As measured, MnAu2 (I4/mmm) has an ordered moment of 3.5 μB (for Mn).
Task: estimate the r2SCAN meta-GGA result for orthorhombic MnAu2 in Immm, no. 71.
Answer: average DOS within approximately ±0.2 eV of the Fermi level 0.321 states/eV per atom, Fermi velocity averaged over the Fermi surface 8.696 10⁵ m/s, spin polarization P close to the Fermi level -14.38 % and maximum local spin moment 4.218 μB

Q: What does DFT-LDA give for hexagonal GaSH in P-6m2, no. 187?
A: The average DOS within approximately ±0.2 eV of the Fermi level is 0.323 states/eV per atom and the Fermi velocity averaged over the Fermi surface is 6.908 10⁵ m/s.

Q: What does r2SCAN meta-GGA give for orthorhombic Ti2Rh2Co3Ni in Fmmm, no. 69 (ε_[001] = +2.4%, uniaxial)?
A: The average DOS within approximately ±0.2 eV of the Fermi level is 0.921 states/eV per atom, the strain energy is 5.046 meV/atom and the uniaxial tensile stress (negative in compression) is 5.614 GPa.

Q: What does DFT (PBEsol) give for TaAg2Al3 in P4mm?
A: The average DOS within approximately ±0.2 eV of the Fermi level is 0.428 states/eV per atom.

Q: What does HSE06 hybrid DFT give for cubic FeRh2In in Fm-3m, no. 225?
A: The average DOS within approximately ±0.2 eV of the Fermi level is 0.180 states/eV per atom, the spin polarization P close to the Fermi level is 97.83 % and the maximum local spin moment is 3.727 μB.

Q: What does N12 give for hexagonal LaAgSb in P63/mmc, no. 194?
A: The average DOS within approximately ±0.2 eV of the Fermi level is 0.792 states/eV per atom.

Q: What does r²SCAN+rVV10 give for orthorhombic MoAl in Pmma, no. 51?
A: The average DOS within approximately ±0.2 eV of the Fermi level is 0.530 states/eV per atom and the Fermi velocity averaged over the Fermi surface is 5.454 10⁵ m/s.

Task: estimate the MVS result for trigonal EuMn2P2 in P-3m1, no. 164.
Answer: average DOS within approximately ±0.2 eV of the Fermi level 0.816 states/eV per atom, spin polarization P close to the Fermi level 18.00 % and maximum local spin moment 6.429 μB

Q: What does optB88-vdW give for tetragonal Hf2NbCN2 in I4/mmm, no. 139?
A: The average DOS within approximately ±0.2 eV of the Fermi level is 0.286 states/eV per atom.

Task: estimate the HSE06 hybrid DFT result for rhombohedral BaCu3 in R-3m, no. 166.
Answer: average DOS within approximately ±0.2 eV of the Fermi level 0.327 states/eV per atom

Q: What does DFT-LDA give for D022 VAl3?
A: The average DOS within approximately ±0.2 eV of the Fermi level is 0.242 states/eV per atom and the Fermi velocity averaged over the Fermi surface is 2.059 10⁵ m/s.

Q: What does DFT (PBEsol) give for cubic Nb3Pd in Pm-3n, no. 223 (same cell size and shape as V3Pd)?
A: The average DOS within approximately ±0.2 eV of the Fermi level is 0.917 states/eV per atom.